DFT results

| formula | symmetry | case | theory | remark | computed band gap [eV] | measured |
|---|---|---|---|---|---|---|
| Co2PtPd | Pmmm | +1.5% biaxial strain in the (001) plane | revTPSS | - | 0.00 | - |
| α-CsCl | Pm-3m | - | GW (G0W0@LDA) | - | 7.86 | band gap 8.3 eV |
| Ti<sub>2</sub>CO<sub>2</sub> | I-4m2 | - | DFT-HSE06 | - | 1.87 | - |
| In<sub>2</sub>BP<sub>2</sub>As | Imm2 | - | GW (G0W0@PBEsol) | - | 0.80 | - |
| HfTiCl<sub>8</sub> | P2 | - | r²SCAN+rVV10 | - | 2.63 | - |
| LiPt<sub>6</sub>Zn | P4/mmm | - | DFT (LDA) | - | 0.00 | - |
| GeSSe | - | 2D sheet | DFT-PBE | - | 0.00 | - |
| ε-FeSi | P2<sub>1</sub>3 | -1% isotropic strain within the (111) plane | GW (G0W0@PBE) | doubtful: the gap is so narrow that the bands may be crossed or inverted | 0.14 | unstrained FeSi (P213): band gap 0.04 eV (approximate, correlated semiconductor, low-temperature gap) |
| AuCuCl<sub>2</sub> | P3m1 | - | WC | - | 0.31 | - |
| AlB<sub>2</sub>N<sub>3</sub> | Cm | under +2.4% shear between [010] and [100] | HSE06@PBE | - | 3.91 | - |
| VNbCN | R3m | - | DFT-r2SCAN | - | 0.00 | - |
| SnPtSSe3 | - | sheet | DFT-PBE | - | 0.85 | - |
| beta-CuGaO<sub>2</sub> | - | - | DFT-HSE06 | - | 1.31 | band gap 1.47 eV (powder, diffuse reflectance absorption edge) |
| Pb<sub>2</sub>SSe | P3m1 | - | MS2 | - | 1.41 | PbS0.5Se0.5 (alloy, Fm-3m): band gap 0.33 eV (300 K) |
| MgZnO2 | P-1 | - | mBJ | - | 3.82 | Mg0.5Zn0.5O (alloy): band gap 4.5 eV (film) |
| hexagonal La2O3 | P-3m1 | - | GW (G0W0@PBE) | - | 5.44 | band gap 5.4 eV (single crystal, optical absorption edge) |